DFT results

NbH2 (P63mc) by r2SCAN meta-GGA → ω$_{max}$(Γ) without LO-TO splitting 1453 cm⁻¹, lowest optical phonon frequency 117 cm⁻¹, local-mode frequency of hydrogen with the rest of the lattice clamped 1205 cm⁻¹
CrB-type ScSi by r2SCAN meta-GGA → ω$_{max}$(Γ) without LO-TO splitting 394 cm⁻¹, lowest optical phonon frequency 195 cm⁻¹, RMS phonon frequency 264 cm⁻¹
Pb2PaO4Cl (P4/mmm) by r2SCAN+rVV10 → ω$_{max}$(Γ) without LO-TO splitting 585 cm⁻¹, position of the strongest Raman peak between 120 and 400 cm⁻¹ 130 cm⁻¹, differential Raman cross-section per unit volume of the most intense peak between 120 and 400 cm⁻¹ 465.2 10⁻⁹ per cm and steradian, total Raman dS/dΩ (non-LO modes, 120–400 cm⁻¹) 642.0 10⁻⁹ per cm and steradian, peak area of the strongest Raman mode in the 120–400 cm⁻¹ region normalized to the area of the entire spectrum 30 %
Cs$_2$AgYCl$_6$ (Fm$\bar{3}$m) by r2SCAN+rVV10 → ω$_{max}$(Γ) without LO-TO splitting 305 cm⁻¹, position of the strongest Raman peak between 120 and 400 cm⁻¹ 305 cm⁻¹, differential Raman cross-section per unit volume of the most intense peak between 120 and 400 cm⁻¹ 69.9 10⁻⁹ per cm and steradian, total Raman dS/dΩ (non-LO modes, 120–400 cm⁻¹) 106.5 10⁻⁹ per cm and steradian, peak area of the strongest Raman mode in the 120–400 cm⁻¹ region normalized to the area of the entire spectrum 66 %
Cs$_2$Pd$_3$PtH$_2$ (R$\bar{3}$m) by r2SCAN meta-GGA → ω$_{max}$(Γ) without LO-TO splitting 1244 cm⁻¹, strongest IR peak wavenumber 892 cm⁻¹, fraction of the total IR intensity in the strongest line 74 %, band strength A of the most intense infrared absorption 1123 km/mol per formula unit, total IR intensity per unit volume 10.14 km/mol per Å³
BaAu$_2$Sb$_2$ (P2$_1$/m) by r2SCAN+rVV10 → ω$_{max}$(Γ) without LO-TO splitting 160 cm⁻¹, lowest optical phonon frequency 38 cm⁻¹, vibrational frequency of barium moving in phase with its own copies 79 cm⁻¹
LiGa(TeO$_3$)$_2$ (P2$_1$/c), window: 120 400 by r2SCAN meta-GGA → ω$_{max}$(Γ) without LO-TO splitting 717 cm⁻¹
Li$_3$Ge (Fm$\bar{3}$m) by r2SCAN meta-GGA → ω$_{max}$(Γ) without LO-TO splitting 398 cm⁻¹, lowest optical phonon frequency 222 cm⁻¹, RMS phonon frequency 290 cm⁻¹
CsRbMg2H6 (Fm-3m) by r2SCAN meta-GGA → ω$_{max}$(Γ) without LO-TO splitting 1210 cm⁻¹, strongest IR peak wavenumber 599 cm⁻¹, fraction of the total IR intensity in the strongest line 93 %, band strength A of the most intense infrared absorption 18379 km/mol per formula unit, total IR intensity per unit volume 135.25 km/mol per Å³
Rb2PdO2 (Immm) by r2SCAN meta-GGA → ω$_{max}$(Γ) without LO-TO splitting 506 cm⁻¹, strongest IR peak wavenumber 433 cm⁻¹, fraction of the total IR intensity in the strongest line 68 %, band strength A of the most intense infrared absorption 1352 km/mol per formula unit, total IR intensity per unit volume 22.18 km/mol per Å³
AlSeBr (Pnma) by r2SCAN+rVV10 → ω$_{max}$(Γ) without LO-TO splitting 467 cm⁻¹, position of the strongest Raman peak between 120 and 400 cm⁻¹ 156 cm⁻¹, differential Raman cross-section per unit volume of the most intense peak between 120 and 400 cm⁻¹ 675.2 10⁻⁹ per cm and steradian, total Raman dS/dΩ (non-LO modes, 120–400 cm⁻¹) 763.9 10⁻⁹ per cm and steradian, peak area of the strongest Raman mode in the 120–400 cm⁻¹ region normalized to the area of the entire spectrum 53 %
Ba2SnS3F2 (Pnma) by r2SCAN meta-GGA → ω$_{max}$(Γ) without LO-TO splitting 420 cm⁻¹, position of the strongest Raman peak between 120 and 400 cm⁻¹ 282 cm⁻¹, differential Raman cross-section per unit volume of the most intense peak between 120 and 400 cm⁻¹ 476.2 10⁻⁹ per cm and steradian, total Raman dS/dΩ (non-LO modes, 120–400 cm⁻¹) 1328.0 10⁻⁹ per cm and steradian, peak area of the strongest Raman mode in the 120–400 cm⁻¹ region normalized to the area of the entire spectrum 33 %
HfNiH$_3$ (Cmcm) by r2SCAN meta-GGA → ω$_{max}$(Γ) without LO-TO splitting 1365 cm⁻¹, lowest optical phonon frequency 91 cm⁻¹, vibrational frequency of hydrogen moving in phase with its own copies 1109 cm⁻¹
fergusonite YNbO$_4$ by r2SCAN meta-GGA → ω$_{max}$(Γ) without LO-TO splitting 811 cm⁻¹, position of the strongest Raman peak between 120 and 400 cm⁻¹ 325 cm⁻¹, differential Raman cross-section per unit volume of the most intense peak between 120 and 400 cm⁻¹ 264.3 10⁻⁹ per cm and steradian, total Raman dS/dΩ (non-LO modes, 120–400 cm⁻¹) 749.5 10⁻⁹ per cm and steradian, peak area of the strongest Raman mode in the 120–400 cm⁻¹ region normalized to the area of the entire spectrum 21 %; vs experiment: highest zone-centre phonon 815 cm⁻¹ (M fergusonite (monoclinic), powder, Raman-active modes only, Raman spectroscopy)
Li$_3$Mg$_2$Co$_3$O$_8$ (R$\bar{3}$m) by r2SCAN+rVV10 → ω$_{max}$(Γ) without LO-TO splitting 637 cm⁻¹, strongest IR peak wavenumber 522 cm⁻¹, fraction of the total IR intensity in the strongest line 32 %, band strength A of the most intense infrared absorption 2882 km/mol per formula unit, total IR intensity per unit volume 69.21 km/mol per Å³
NaBO$_2$ (P2$_1$/c) by r2SCAN meta-GGA → ω$_{max}$(Γ) without LO-TO splitting 1465 cm⁻¹, position of the strongest Raman peak above 50 cm⁻¹ 1465 cm⁻¹, scattering efficiency S of the strongest band at Raman shifts above 50 cm⁻¹ 12.5 10⁻⁹ per cm and steradian, combined scattering efficiency of all Raman peaks above 50 cm⁻¹ (longitudinal optical phonons omitted) 37.8 10⁻⁹ per cm and steradian, contribution of the strongest Raman mode to the total peak area above 50 cm⁻¹ (without longitudinal optical modes) 33 %
CsTlCl$_4$ (I4$_1$/a) by r2SCAN+rVV10 → ω$_{max}$(Γ) without LO-TO splitting 287 cm⁻¹, position of the strongest Raman peak between 120 and 400 cm⁻¹ 284 cm⁻¹, differential Raman cross-section per unit volume of the most intense peak between 120 and 400 cm⁻¹ 423.6 10⁻⁹ per cm and steradian, total Raman dS/dΩ (non-LO modes, 120–400 cm⁻¹) 509.6 10⁻⁹ per cm and steradian, peak area of the strongest Raman mode in the 120–400 cm⁻¹ region normalized to the area of the entire spectrum 38 %
RbGeCl$_3$ (P2$_1$/m) by r2SCAN+rVV10 → ω$_{max}$(Γ) without LO-TO splitting 327 cm⁻¹, position of the strongest Raman peak between 120 and 400 cm⁻¹ 251 cm⁻¹, differential Raman cross-section per unit volume of the most intense peak between 120 and 400 cm⁻¹ 399.8 10⁻⁹ per cm and steradian, total Raman dS/dΩ (non-LO modes, 120–400 cm⁻¹) 814.0 10⁻⁹ per cm and steradian, peak area of the strongest Raman mode in the 120–400 cm⁻¹ region normalized to the area of the entire spectrum 45 %
BaZrCl$_6$ (R$\bar{3}$) by r2SCAN+rVV10 → ω$_{max}$(Γ) without LO-TO splitting 329 cm⁻¹, position of the strongest Raman peak between 120 and 400 cm⁻¹ 169 cm⁻¹, differential Raman cross-section per unit volume of the most intense peak between 120 and 400 cm⁻¹ 208.2 10⁻⁹ per cm and steradian, total Raman dS/dΩ (non-LO modes, 120–400 cm⁻¹) 450.9 10⁻⁹ per cm and steradian, peak area of the strongest Raman mode in the 120–400 cm⁻¹ region normalized to the area of the entire spectrum 43 %
LaAgH$_3$ (Pm$\bar{3}$m) by r2SCAN meta-GGA → ω$_{max}$(Γ) without LO-TO splitting 1109 cm⁻¹, lowest optical phonon frequency -69 cm⁻¹
MgRu$_2$Si$_2$ (I4/mmm) by r2SCAN meta-GGA → ω$_{max}$(Γ) without LO-TO splitting 481 cm⁻¹, lowest optical phonon frequency 130 cm⁻¹, RMS phonon frequency 278 cm⁻¹
LiAlP2S6 (P-31c) by r2SCAN+rVV10 → ω$_{max}$(Γ) without LO-TO splitting 583 cm⁻¹, position of the strongest Raman peak between 120 and 400 cm⁻¹ 390 cm⁻¹, differential Raman cross-section per unit volume of the most intense peak between 120 and 400 cm⁻¹ 1750.6 10⁻⁹ per cm and steradian, total Raman dS/dΩ (non-LO modes, 120–400 cm⁻¹) 3510.8 10⁻⁹ per cm and steradian, peak area of the strongest Raman mode in the 120–400 cm⁻¹ region normalized to the area of the entire spectrum 47 %
HfIrH$_3$ (Cmcm) by r2SCAN meta-GGA → ω$_{max}$(Γ) without LO-TO splitting 1818 cm⁻¹, lowest optical phonon frequency 79 cm⁻¹, vibrational frequency of hydrogen moving in phase with its own copies 1098 cm⁻¹
SnCl$_2$ (P$\bar{3}$m1) by r2SCAN+rVV10 → ω$_{max}$(Γ) without LO-TO splitting 185 cm⁻¹, position of the strongest Raman peak between 120 and 400 cm⁻¹ 185 cm⁻¹, differential Raman cross-section per unit volume of the most intense peak between 120 and 400 cm⁻¹ 664.5 10⁻⁹ per cm and steradian, total Raman dS/dΩ (non-LO modes, 120–400 cm⁻¹) 779.8 10⁻⁹ per cm and steradian, peak area of the strongest Raman mode in the 120–400 cm⁻¹ region normalized to the area of the entire spectrum 85 %
SnBrF (Pnma) by r2SCAN+rVV10 → ω$_{max}$(Γ) without LO-TO splitting 320 cm⁻¹, position of the strongest Raman peak between 120 and 400 cm⁻¹ 156 cm⁻¹, differential Raman cross-section per unit volume of the most intense peak between 120 and 400 cm⁻¹ 1532.7 10⁻⁹ per cm and steradian, total Raman dS/dΩ (non-LO modes, 120–400 cm⁻¹) 1771.3 10⁻⁹ per cm and steradian, peak area of the strongest Raman mode in the 120–400 cm⁻¹ region normalized to the area of the entire spectrum 56 %
antifluorite Li2S (Fm-3m) by r2SCAN meta-GGA → ω$_{max}$(Γ) without LO-TO splitting 383 cm⁻¹, strongest IR peak wavenumber 331 cm⁻¹, fraction of the total IR intensity in the strongest line 100 %, band strength A of the most intense infrared absorption 1086 km/mol per formula unit, total IR intensity per unit volume 23.50 km/mol per Å³; vs experiment: highest zone-centre phonon 373 cm⁻¹ (powder, Raman spectroscopy)
BiOCl (Pnma) by r2SCAN+rVV10 → ω$_{max}$(Γ) without LO-TO splitting 502 cm⁻¹, Raman shift of the most intense peak 150 cm⁻¹, scattering efficiency S of the strongest band at Raman shifts above 50 cm⁻¹ 930.5 10⁻⁹ per cm and steradian, combined scattering efficiency of all Raman peaks above 50 cm⁻¹ (longitudinal optical phonons omitted) 2885.2 10⁻⁹ per cm and steradian, contribution of the strongest Raman mode to the total peak area above 50 cm⁻¹ (without longitudinal optical modes) 32 %
brannerite-type CdV$_2$O$_6$ by r2SCAN+rVV10 → ω$_{max}$(Γ) without LO-TO splitting 913 cm⁻¹, position of the strongest Raman peak between 700 and 1400 cm⁻¹ 913 cm⁻¹, differential Raman cross-section per unit volume of the most intense peak between 700 and 1400 cm⁻¹ 2214.0 10⁻⁹ per cm and steradian, total Raman dS/dΩ (non-LO modes, 700–1400 cm⁻¹) 2500.1 10⁻⁹ per cm and steradian, peak area of the strongest Raman mode in the 700–1400 cm⁻¹ region normalized to the area of the entire spectrum 28 %
Ta$_4$NiH$_5$ (I$\bar{4}$m2) by r2SCAN meta-GGA → ω$_{max}$(Γ) without LO-TO splitting 1457 cm⁻¹, lowest optical phonon frequency 61 cm⁻¹, vibrational frequency of hydrogen moving in phase with its own copies 1278 cm⁻¹
AlAsCl$_6$ (P$\bar{3}$) by r2SCAN+rVV10 → ω$_{max}$(Γ) without LO-TO splitting 465 cm⁻¹, position of the strongest Raman peak between 120 and 400 cm⁻¹ 392 cm⁻¹, differential Raman cross-section per unit volume of the most intense peak between 120 and 400 cm⁻¹ 311.4 10⁻⁹ per cm and steradian, total Raman dS/dΩ (non-LO modes, 120–400 cm⁻¹) 780.4 10⁻⁹ per cm and steradian, peak area of the strongest Raman mode in the 120–400 cm⁻¹ region normalized to the area of the entire spectrum 30 %
BaS$_2$ (I4/mcm) by r2SCAN+D3 → ω$_{max}$(Γ) without LO-TO splitting 486 cm⁻¹, Raman shift of the most intense peak 479 cm⁻¹, scattering efficiency S of the strongest band at Raman shifts above 50 cm⁻¹ 441.4 10⁻⁹ per cm and steradian, contribution of the strongest Raman mode to the total peak area above 50 cm⁻¹ (without longitudinal optical modes) 43 %, combined scattering efficiency of all Raman peaks above 50 cm⁻¹ (longitudinal optical phonons omitted) 1021.9 10⁻⁹ per cm and steradian; vs experiment: BaS2 (C2/c): highest zone-centre phonon 474 cm⁻¹ (nanostructure, Raman)
MgBr2 (Ibam) by r2SCAN+rVV10 → ω$_{max}$(Γ) without LO-TO splitting 360 cm⁻¹, position of the strongest Raman peak between 120 and 400 cm⁻¹ 166 cm⁻¹, differential Raman cross-section per unit volume of the most intense peak between 120 and 400 cm⁻¹ 163.4 10⁻⁹ per cm and steradian, total Raman dS/dΩ (non-LO modes, 120–400 cm⁻¹) 209.1 10⁻⁹ per cm and steradian, peak area of the strongest Raman mode in the 120–400 cm⁻¹ region normalized to the area of the entire spectrum 63 %